Calculations on NaScBi2O6 [R3] with r2SCAN+D3(BJ)-ATM yield a mean atomic volume of 13.9 Å3/atom.
Calculations on Ca2PdH4 [I4/mmm] with TPSS yield a calculated energy band gap of 0.31 eV.
Calculations on NiWO4 [P2/c] (+2% biaxial strain in the (001) plane) with PBEsol+DMFT (remark: not the ground state) yield a largest persistent d-electron local moment in the paramagnet of 1.867 Bohr magnetons and a max. instantaneous d moment of 1.906 Bohr magnetons.
Calculations on Hf2SnPtS8 [C2/m] with r2SCAN yield a mean atomic volume of 22.5 Å3/atom.
With r2SCAN+SOC, we obtain for CaTi2Ir2 [I4/mmm] (pressurized to 2.5 GPa) a calculated energy band gap of 0.00 eV.
Calculations on SnPb2SiO8 [Cmmm] with SG4 yield a mean atomic volume of 11.9 Å3/atom.
Calculations on Sn2GeSe6 [R-3] with LDA yield a lowest zone-centre optic mode frequency (negative when imaginary) of 59.48 cm⁻¹.
With r2SCAN, we obtain for MgHg3ZnTe5 [R3m] a lowest zone-centre optic mode frequency (negative when imaginary) of 16.76 cm⁻¹.
Calculations on ordered Sn0.6Ge0.4 [Imm2] (pressurized to 2 GPa) with r2SCAN+SOC yield an electronic DOS in a window of about ±0.2 eV centered on the Fermi energy of 0.053 states/eV per atom.
Calculations on NiAs-type TiAs [P63/mmc] (at 4 GPa) with PBEsol yield a room-temperature resistivity of 36.2 μΩ-cm.
With LDA, we obtain for Ni2CuAg5 [P2/m] an electronic DOS in a window of about ±0.4 eV centered on the Fermi energy of 0.707 states/eV per atom and a maximum site-projected spin moment of 0.002 Bohr magnetons.
Calculations on Ga4NAs3 [Pmm2] with SOGGA yield an electronic DOS in a window of about ±0.2 eV centered on the Fermi energy of 0.042 states/eV per atom.
Calculations on CuPt3Al8 [Pm-3m] with PBEsol yield a mean atomic volume of 16.8 Å3/atom.
Calculations on Cs2AgAs [Cmcm] with r2SCAN yield a calculated Eg^dir of 1.319 eV.
With r2SCAN+D3(BJ)-ATM, we obtain for Ge3S3SeTe2 [P31m] a mean atomic volume of 23.5 Å3/atom.
Calculations on MgY2O4 [Imma] with vdW-DF-cx (remark: doubtful: it includes the strain energy of another functional's geometry) yield a ΔHf of -3.39 eV per atom.
With AM05, we obtain for TaWNbRu [F-43m] a mean atomic volume of 15.8 Å3/atom.
Calculations on NbMoPd [P4/nmm] (under biaxial strain of +2% in the (001) plane) with r2SCAN (remark: without LO-TO splitting) yield an ω_max(Γ) of 258 cm⁻¹.
With PBEsol, we obtain for ordered Hg0.25Mg0.75Se [Amm2] a ΔHf of -0.95 eV per atom.
With PBEsol0, we obtain for KBaLaWO6 [F-43m] a calculated Eg^dir of 4.609 eV.
Calculations on YRu2SiP [I4mm] (using the YFe2SiP cell parameters) with HSE06 yield an electronic DOS in a window of about ±0.2 eV centered on the Fermi energy of 0.252 states/eV per atom.
With HSEsol, we obtain for K3In2I5 [C2/m] (on the lattice of Tl3In2I5) a calculated Eg^dir of 3.057 eV.
With DD-RSH-CAM, we obtain for Sr2TeBr2 [R-3m] a calculated energy band gap of 4.81 eV.
With TM, we obtain for CdF2 [Pnma] a mean atomic volume of 12.0 Å3/atom. As measured, CdF2 (Fm-3m) has a volume of 13.03 Å³/atom (diffraction).